Cs2PaF7 in C2/c, (001) facet, 10.4 Å thick film
functional: r2SCAN
calculated E_gap: 4.6 eV

Ti6Bi2N in P-3m1
functional: PBEsol+DMFT
calculated E_gap: 0.0 eV

Ge3Si in Pmm2
functional: vdW-DF3-opt2
calculated E_gap: 0.0 eV

Rb2TeCl6 in I4/m, (101) surface, 11.8 Å film
functional: LDA
calculated E_gap: 2.7 eV
experiment: bulk Rb2TeCl6 (Fm-3m): optical gap 2.38 eV (300 K, diffuse reflectance)

Cu2HfSe2S in P2_1/m
functional: vdW-DF3-opt1
calculated E_gap: 0.4 eV

InAl3As2Sb2 in P3m1, (11-20) facet, 8.5 Å thick film
functional: HSE06
calculated E_gap: 1.7 eV

IrNi2Sb6 in P-31m
functional: HISS
calculated E_gap: 0.0 eV

UHg2 in P6/mmm, (11-20) facet, 5.1 Å thick film
functional: PBEsol
calculated E_gap: 0.0 eV

Hf6Nb6Sn3Si in R-3
functional: PBEsol
calculated E_gap: 0.0 eV

Pt2Ni3Sn4 in P3m1, (11-20) facet, 6.2 Å thick film
functional: HSE06
calculated E_gap: 0.0 eV

Ca2Ir2RuAu in C2/m
functional: HSE06
calculated E_gap: 0.0 eV

Al5Ga3Sb4As4 in Cm
functional: HSE06
calculated E_gap: 0.7 eV